Computed values

r2SCAN+rVV10 gives trigonal Al<sub>9</sub>O (aluminum oxide) in P3m1 a ⟨γ⟩_Wulff of 0.69 J m-2, a surface area fraction of the dominant form on the equilibrium crystal shape of 57 %, a flatness of the equilibrium crystal shape of 2.78, an elongation of the Wulff polyhedron of 1, an ECS sphericity of 0.74 and a formation energy of a 5-nanometer particle of -0.352 eV/atom.
r²SCAN gives monoclinic Sn<sub>7</sub>Cs<sub>8</sub>TeI<sub>8</sub>O<sub>48</sub> in C2 a net magnetic moment μ of 0.00 μ_B/atom.
r2SCAN+rVV10 predicts that monoclinic MgIn<sub>4</sub>Te<sub>4</sub> (magnesium indium telluride) in C2/m has a ⟨γ⟩_Wulff of 0.37 J m-2, a surface area fraction of the dominant form on the equilibrium crystal shape of 25 %, a flatness of the equilibrium crystal shape of 1.49, an elongation of the Wulff polyhedron of 1.01, an ECS sphericity of 0.91 and a formation energy of a 5-nanometer particle of -0.355 eV/atom.
r²SCAN predicts that CsTh2Sb3 in P-3m1 has a cell volume per atom of 39.4 Å3/atom.
r²SCAN predicts that rhombohedral RbCrO<sub>2</sub> (rubidium chromium oxide) in R-3m has a maximum atomic magnetic moment μ<sub>max</sub> of 2.49 μB, a net magnetization of 0.00 T and an energetic preference for ferromagnetism over the lowest-lying alternative ordering of -1 meV per magnetic atom.
r²SCAN predicts that orthorhombic FeCo<sub>3</sub>Pt<sub>2</sub> intermetallic in Cmmm has a formation enthalpy of -0.14 eV/atom.
r²SCAN gives trigonal CuScS<sub>2</sub> (copper scandium sulfide) in P3m1 a calculated smallest valence-to-conduction band separation at the same k-point of 1.74 eV. Measurements on CuScS2 (P3m1) find a smallest direct gap of 2.3 eV (optical absorption).
r²SCAN gives the (10-14) facet of rhombohedral Rh<sub>2</sub>ZnTe (rhodium zinc telluride) in R-3m a vacuum work function of 4.47 eV.
r2SCAN+U predicts that rhombohedral NaNi<sub>2</sub>O<sub>4</sub> (sodium nickel oxide) in R-3m has a cell volume per atom of 10.9 Å3/atom.
HSE06 gives SbB3O6 in P212121 a calculated band-gap energy of 6.09 eV.
derived from HSE06, and from the study of a defect (r2SCAN+rVV10, against HSE06's band edges) gives Fe<sub>Al</sub> in trigonal Mg<sub>2</sub>Al<sub>2</sub>S<sub>5</sub> (magnesium aluminum sulfide) in P-3m1 a depth of the Fe acceptor level from the nearest band edge of 1.13 eV.
r2SCAN+rVV10 gives hexagonal bismuth sulfide in P6<sub>3</sub>mc a formation enthalpy of -0.42 eV/atom. In experiments on Bi2S3 (Pnma), the formation enthalpy is -143 kJ/mol.
rev-vdW-DF2 predicts that rhombohedral FrRbS (francium rubidium sulfide) in R-3m has a crystallographic density D<sub>x</sub> of 4.42 g cm⁻³ and a decomposition energy (negative if stable) of 40 meV per atom.
r²SCAN gives Hf9Hg5C8 in C2/m a calculated band-gap energy of 0.00 eV.
r²SCAN predicts that monoclinic Ni<sub>11</sub>Zr<sub>36</sub>N<sub>12</sub>Po in Pm has a net magnetic moment μ of 0.00 μ_B/atom.
r2SCAN+rVV10 predicts that orthorhombic Ba<sub>6</sub>PtBi<sub>2</sub> intermetallic in Immm has a formation enthalpy of -0.80 eV/atom.
r²SCAN gives tetragonal MnCoSb (manganese cobalt antimonide) in P4/nmm a net magnetic moment μ of 1.69 μ_B/atom. Measurements on MnCoSb (Fm-3m superstructure of C1b) find a saturation moment per atom of 1.27 μB (stoichiometric bulk sample).
r²SCAN gives trigonal ZnGe<sub>2</sub>I<sub>6</sub> in P-3m1 a formation enthalpy of -0.39 eV/atom.
r2SCAN+rVV10 gives Ti2InO in P63/mmc a cell volume per atom of 14.1 Å3/atom.
HSE06 gives LaOSe in P21/c a formation enthalpy of -2.67 eV/atom.
r²SCAN predicts that the (0001) facet of rhombohedral Pb<sub>3</sub>TiO<sub>6</sub> (lead titanium oxide) in R3 has a surface energy per unit area of 0.05 J m-2.
r²SCAN predicts that the (10-11) facet of rhombohedral TiTa<sub>4</sub>N<sub>5</sub> (titanium tantalum nitride) in R-3m has a surface energy per unit area of 2.74 J m-2.
r²SCAN predicts that tetragonal TiZrCaSrN<sub>4</sub>(110) in P4mm has a surface energy per unit area of 1.38 J m-2.
r²SCAN predicts that rhombohedral Sm<sub>9</sub>Si<sub>2</sub>As<sub>8</sub> in R-3m has a crystallographic density D<sub>x</sub> of 6.96 g cm⁻³, a decomposition energy (negative if stable) of 9 meV per atom and a N(E<sub>F</sub>) of 0.14 per eV per atom.
DD-RSH-CAM with spin-orbit coupling gives Cs2AgLuCl6 in Fm-3m a calculated band-gap energy of 7.38 eV.
r²SCAN gives orthorhombic Zr<sub>2</sub>Al<sub>5</sub>Ge (zirconium aluminum germanide) in Cmmm a mean formation energy of a set of vacancies of 1.94 eV.
r²SCAN predicts that the (010) surface of Zr(TeO3)2 in P21/c has an energy of adsorption of H<sub>2</sub>O of -0.72 eV.
r2SCAN+rVV10 predicts that orthorhombic CsK<sub>5</sub>Mg<sub>6</sub>F<sub>18</sub> (cesium potassium magnesium fluoride) in Cmcm has a net magnetic moment μ of 0.00 μ_B/atom.
r²SCAN predicts that orthorhombic ZnCu<sub>2</sub>LaCaSrSi<sub>3</sub>(110) in Ama2 has a vacuum work function of 3.53 eV.
RPBE gives the (10-2) surface of Pd2GaSi in P21 (slab: large) a H adsorption energy (RPBE) of 0.07 eV, a CO adsorption energy (RPBE) of -0.62 eV and a RPBE adsorption energy difference ΔE_H − ΔE_CO of 0.69 eV.
r2SCAN+rVV10 gives K3Li5Bi2 in P-3m1 (remark: the magnetic order is undecided) a maximum atomic magnetic moment μ<sub>max</sub> of 0.03 μB, a net magnetization of 0.02 T and an absolute DOS spin polarization at E<sub>F</sub> of 21 %.
RPBE against the same mixture relaxed again gives triclinic Ti<sub>7</sub>MgLu<sub>15</sub>SbO<sub>40</sub> in P1 (compare: mixture) an E<sub>RPBE</sub>(compound) − E<sub>RPBE</sub>(competing-phase mixture) of 40 meV per atom.